PbS2 (space group I4/mcm), +1% biaxial strain in the (100) plane
functional: r2SCAN meta-GGA
calculated Eg^dir: 1.092 eV

NaInF4 (space group R-3m)
functional: HSE06@PBE
calculated Eg^dir: 6.618 eV

Bi2 Ge1 Sb2 Te7 (space group P3m1), ε_biax = +2% in the (0001) plane
functional: HSE06@PBE
remark: doubtful: the step to a band edge, which was taken from another method's bands, may not hold here
calculated band gap: 0.34 eV

Al1 Ga2 In1 O6 (space group R3), ordering with R3 symmetry, 50% of pairs unlike
functional: PBEsol+D3
remark: doubtful: it includes the strain energy of another functional's geometry
formation energy per atom: -2.19 eV/atom

Cl6 Na1 Pb2 Rb1 (space group P4/mmm)
functional: MACE-MPA-0 (machine-learned potential)
average volume per atom: 36.8 Å³ per atom

Mg2 Pb1 Pt1 (space group P63/mmc), P = 1 GPa
functional: DFT (PBEsol)
electronic DOS in a window of about ±0.2 eV centered on the Fermi energy: 0.191 states/eV per atom

In1 O6 Sc3 (space group R-3)
functional: r2SCAN+D3(BJ)-ATM
formation energy per atom: -3.36 eV/atom

Ca1 O6 Sr1 Ti2 (space group Cmmm)
functional: DFT (PBE)
mh* (harmonic average over directions): 1.165 mₑ

Cl1 N1 Zn2 (space group R3m), ε_biax = +2% in the (0001) plane
functional: PBE+D3(BJ)
remark: doubtful: the gap is so narrow that the bands may be crossed or inverted
calculated band gap: 0.07 eV
experimental value: unstrained Cl1 N1 Zn2 (Pna21): band gap = 3.21 eV

hcp Rh (space group P63/mmc), -0.5% uniaxial strain along [0001]
functional: revPBE
electronic DOS in a window of about ±0.2 eV centered on the Fermi energy: 1.746 states/eV per atom

Ag3 Bi2 In3 (space group Pm), P = 4.5 GPa
functional: r2SCAN meta-GGA
calculated band gap: 0.00 eV

ThHg2 (space group P63/mmc)
functional: DFT (PBEsol)
remark: without LO-TO splitting
highest optical phonon frequency at Γ: 135 cm-1

C2 Si1 Sn1 (space group P63mc)
functional: DFT (PBE)
incompressibility: 158 GPa

Ba1 F6 Ga1 Na1 (space group P312)
functional: DFT (PBEsol)
remark: doubtful: it includes the strain energy of another functional's geometry
formation energy per atom: -3.12 eV/atom

Al2 Ga1 N1 P2 (space group I-4m2)
functional: PET-OMAD-S (machine-learned potential)
polycrystalline shear modulus in the Voigt-Reuss-Hill approximation: 58.40 GPa
Young's modulus (Voigt–Reuss–Hill average): 148.4 GPa
elastic stiffness constant C11: 206.5 GPa
elastic stiffness constant C12: 49.08 GPa
elastic stiffness constant C13: 82.73 GPa
elastic stiffness constant C33: 136.7 GPa

HfTi3Si4 (space group Pmmm), +0.5% biaxial strain in the (010) plane
functional: DFT (PBEsol)
calculated band gap: 0.00 eV

Ga1 In2 Sb3 (space group Cm)
functional: MACE-MPA-0 (machine-learned potential)
remark: without LO-TO splitting
highest optical phonon frequency at Γ: 194 cm-1

SnGeSb4Te8 (space group Cm)
functional: SevenNet-0 (machine-learned potential)
lowest optical-branch frequency at the BZ center (negative for an imaginary mode): -58.44 cm-1

Al4 As1 In2 P1 Sb4 (space group P3m1), lattice fixed to that of Ga2Al4AsPSb4
functional: DFT (PBE)
mean distance to the closest neighbouring atom: 2.559 angstrom
mean In-site bond distance (CN = 4): 2.710 angstrom

C1 N3 V4 (space group Pm-3m), -3.6% [001] uniaxial strain
functional: DFT (PBEsol)
remark: doubtful
E(ε) − E(0): 28.12 meV per atom

Ba1 K2 S2 (space group P-3m1)
functional: DFT (PBEsol)
average volume per atom: 31.7 Å³ per atom

Cd1 Te3 Zn2 (space group C222)
functional: PET-OMat-S (machine-learned potential)
incompressibility: 43 GPa

Au1 O2 Pb1 (space group P63/mmc), -0.8% [0001] uniaxial strain
functional: DFT (PBE)
average Poisson strain: 0.433 %

Hf1 Mn9 O20 (space group C2/m)
functional: r2SCAN meta-GGA
largest single-site spin moment (m_max): 2.920 μ_B